First-principles data

Calculations on Cd2InAlO5 in #194 with MACE-MPA-0 (machine-learned potential) yield an elastic constant C44 of 23.14 GPa, a Poisson's ratio (Hill average) of 0.379, a longitudinal speed of sound in a polycrystal of 5.350 km/s, a transverse speed of sound in a polycrystal of 2.358 km/s and an elastic Debye temperature of 331.8 K.
Calculations on ordered Sn0.25Si0.25Ge0.5 in #156 (ordering with P3m1 symmetry, 17% of pairs unlike) with LAK (remark: doubtful: it includes the strain energy of another functional's geometry) yield a formation energy of 0.13 eV/atom.
Calculations on InScNP in #156 (+2.25% equibiaxial strain in (0001), other strain components zero) with PBE yield an energy relative to the unstrained cell of 12.37 meV/atom and a mean in-plane stress, positive in tension of 4.362 GPa.
With LDA, we obtain for cubic HfO2 in Fm-3m a volume of 10.4 Å³/atom. Experiment gives it a volume of 11.15 Å³/atom (diffraction).
With LDA, we obtain for RuAl2 in I4/mmm (at 5 GPa) a calculated band gap of 0.00 eV. Experiment gives RuAl2 (Fddd) at ambient pressure a band gap of 0.3 eV (polycrystal, 95% dense, Arrhenius fit of resistivity above 500 K).
Calculations on LaP5 in P21/m (-1.5% biaxial strain in the (001) plane) with MACE-MPA-0+D3(BJ) (machine-learned potential) (remark: doubtful: it relaxed to a cell whose proportions differ from the given one's by over 8%) yield a volume of 18.7 Å³/atom.
With EAM (force field), we obtain for NiCu7 in #225 (ε_biax = +1% in the (001) plane) an energy relative to the unstrained cell of 0.868 meV/atom and a mean in-plane stress, positive in tension of 1.140 GPa.
Calculations on cadmium telluride (CdTe) with PBE yield a bulk modulus of 36 GPa. In the lab, it shows a bulk modulus of 42 GPa (zincblende).